First-principles data

compound, space group, system, functional, remark, result, experiment
L12 TiPt3, Pm-3m, at 8 GPa, DFT-PBEsol, -, lowest optical-branch frequency at the BZ center (negative for an imaginary mode) 113.8 cm^-1, -
ScNbFe4, "F-43m, #216", -, r²SCAN+rVV10, -, formation energy -0.11 eV/atom, -
Be2SeTe, "I-42d, #122", "+2.25% biaxial strain parallel to (100), zero out-of-plane strain", OFR2, -, calculated min. direct gap 2.505 eV, -
Ca2LaBiO6, C2/m, -, MACE-MPA-0 (machine-learned potential), -, lowest optical-branch frequency at the BZ center (negative for an imaginary mode) -31.35 cm^-1, -
Ga2AlBP4, "Amm2, #38", -, SCAN, doubtful: it includes the strain energy of another functional's geometry, formation energy -0.35 eV/atom, -
ZrGaSe, P4/nmm, -, DFT-r2SCAN, -, "phonon-limited basal-plane resistivity at 300 K 22.75 μΩ·cm; ρc (phonon-limited, 300 K) 271.8 μΩ·cm; electron-phonon coupling constant λ 0.589; mean free path le of conduction electrons at 300 K 5.634 nm", -
TiCoGe, "P-62m, #189", biaxially strained by +1.2% in the (0001) plane, PET-OMat-S (machine-learned potential), without LO-TO splitting, ω_max(Γ) 296 cm^-1, -
Sn3Si2, "Imm2, #44", -, DFT-PBEsol, -, mean atomic volume 28.3 A^3/atom, -
CsKAuP, "P21/m, #11", 2 GPa, mBJ, -, calculated min. direct gap 1.402 eV, -
GaBNP, "P3m1, #156", -, GW (G₀W₀@PBE), -, calculated min. direct gap 1.523 eV, -
Sc3TiZn4, P4/mmm, -, SCAN, doubtful: it includes the strain energy of another functional's geometry, formation energy -0.41 eV/atom, -
BiAs3S6, "Pmc21, #26", -, PET-OMAD-S+D3(BJ) (machine-learned potential), -, maximum phonon frequency at Γ (simulation cell) 349.2 cm^-1, -
ZrTa2C, P63/mmc, -, DFT (LDA), -, DOS within ~0.2 eV of EF 1.046 states/eV per atom, -
In3Ga2P2Sb3, "R3m, #160", -, DFT-PBEsol, -, lowest optical-branch frequency at the BZ center (negative for an imaginary mode) 25.88 cm^-1, -
Li2ZrCl6, "R-3, #148", -, r²SCAN+D3(BJ), -, lowest optical-branch frequency at the BZ center (negative for an imaginary mode) 95.08 cm^-1, -
GaAlB2P4, "Pm, #6", -, DFT-PBEsol, -, lowest optical-branch frequency at the BZ center (negative for an imaginary mode) 78.12 cm^-1, -
Zr2RuSi2, "Immm, #71", +0.5% strain applied along the [001] axis, DFT-r2SCAN, -, mean atomic volume 16.8 A^3/atom, -
Mg3BeTe4, "P-43m, #215", -, r²SCANh, -, calculated min. direct gap 3.486 eV, -
TiPt6Pd, "P4/mmm, #123", biaxially strained by -2% in the (001) plane, LDA (VWN)+SOC, -, DOS within ~0.2 eV of EF 0.947 states/eV per atom, -
Cd4ZnSe2Te3, "R3m, #160", -, HSE03, -, calculated Eg 0.79 eV, -
MgLaNO, "Pmc21, #26", -, DFT-HSE06, -, calculated Eg 2.08 eV, -
Nb3TiCN3, "P4mm, #99", -, DFT-r2SCAN, -, DOS within ~0.2 eV of EF 0.435 states/eV per atom, -
ilmenite-type MgGeO3, "R-3, #148", biaxially strained by +1.5% in the (10-10) plane, MACE-MPA-0+D3(BJ) (machine-learned potential), -, mean atomic volume 10.1 A^3/atom, unstrained MgGeO3 (R-3): volume = 9.67 Å³/atom (diffraction)
BaMgSe2, "P63/mmc, #194", -, DFT-PBEsol, without LO-TO splitting, ω_max(Γ) 274 cm^-1, -